DFT results

r2SCAN+U+rVV10 predicts that CoMn2O6 (space group C2/m) has a V/N of 10.3 Å³ per atom.

r2SCAN+rVV10 predicts that AgSeTe2 (space group I4mm, tetragonal) has a V/N of 25.7 Å³ per atom.

r²SCAN gives Sc3Pd2AuIn3 (space group P-62m) a V/N of 19.7 Å³ per atom.

r²SCAN predicts that HfPdPtCu intermetallic (space group I-4m2, tetragonal) has a V/N of 15.4 Å³ per atom.

r²SCAN gives Ba3AgGa4 intermetallic (space group Pmmn, orthorhombic) a V/N of 30.4 Å³ per atom.

r2SCAN+rVV10 predicts that the rubidium mercury cadmium bromide RbHgCdBr5 (space group C2/c, monoclinic) has a V/N of 33.6 Å³ per atom.

r²SCAN predicts that AlB3Ba3O9 (space group R-3, rhombohedral) has a V/N of 12.9 Å³ per atom.

r²SCAN gives magnesium metagermanate (MgGeO3) (space group Pmma, orthorhombic) a V/N of 11.4 Å³ per atom. In experiments on MgGeO3 (C2/c), the volume is 10.88 Å³/atom (293 K, diffraction).

r2SCAN+U gives the lithium manganese hafnium oxide Li4MnHfO6 (space group C2, monoclinic) a V/N of 9.2 Å³ per atom.

r2SCAN+rVV10 predicts that Sr3In4Bi4 intermetallic (space group Immm, orthorhombic) has a V/N of 33.1 Å³ per atom.

r2SCAN+rVV10 gives the cesium palladium arsenide Cs5PdAs2 (space group P63/mmc, hexagonal) a V/N of 40.8 Å³ per atom.

r2SCAN+rVV10 predicts that P2TeY4 (space group R-3m, rhombohedral) has a V/N of 26.6 Å³ per atom.